{"compound": "BPSe₄", "space_group": "No. 82", "method": "r2SCAN meta-GGA", "average electron effective mass [m_e]": 0.85}
{"compound": "MgZn2Se3", "space_group": "I-4m2", "method": "MS2", "average electron effective mass [m_e]": 0.15}
{"compound": "CsAu₃S₂", "space_group": "No. 164", "method": "DFT (PBEsol)", "average electron effective mass [m_e]": 0.35}
{"compound": "Al₃P₂Sb", "space_group": "No. 119", "system": "(001) plane strained biaxially by +0.8%", "method": "GLLB-SC", "average electron effective mass [m_e]": 0.36}
{"compound": "lanthanum yttriate (LaYO₃)", "space_group": "No. 156", "system": "at 1.5 GPa", "method": "WC", "average electron effective mass [m_e]": 1.00}
{"compound": "NaTlO2", "space_group": "R-3m", "system": "at 1.5 GPa", "method": "DFT-LDA", "average electron effective mass [m_e]": 0.22}
{"compound": "SrGaSiH", "space_group": "No. 156", "method": "r²SCAN+D3(BJ)", "average electron effective mass [m_e]": 0.28}
{"compound": "zinc blende ZnSe", "space_group": "No. 216", "system": "uniaxial strain ∥ [001]: -2%", "method": "DFT (PBEsol)", "average electron effective mass [m_e]": 0.09, "lab value": "unstrained ZnSe (F-43m): electron mass = 0.137 m_e (bare mass, polaron effect removed, cyclotron resonance)"}
{"compound": "MgZnO₂", "space_group": "No. 115", "system": "under biaxial strain of +2% in the (100) plane, other dimensions fixed", "method": "DFT (PBEsol)", "average electron effective mass [m_e]": 0.25}
{"compound": "InGaP₂", "space_group": "No. 156", "system": "lattice parameters set to InAlP₂ values", "method": "DFT (PBE)", "average electron effective mass [m_e]": 0.07, "lab value": "InGaP2 (alloy, F-43m): electron mass = 0.092 m_e (film, optically detected cyclotron resonance)"}
{"compound": "zinc-blende BP", "space_group": "F-43m", "system": "at 4 GPa", "method": "PBE+D4", "average electron effective mass [m_e]": 0.30, "lab value": "BP (zincblende, F-43m) at ambient pressure: electron mass = 0.67 m_e (300 K)"}
{"compound": "GaAl3N4", "space_group": "I-42m", "method": "PBE+D3", "remark": "doubtful", "average electron effective mass [m_e]": 0.39}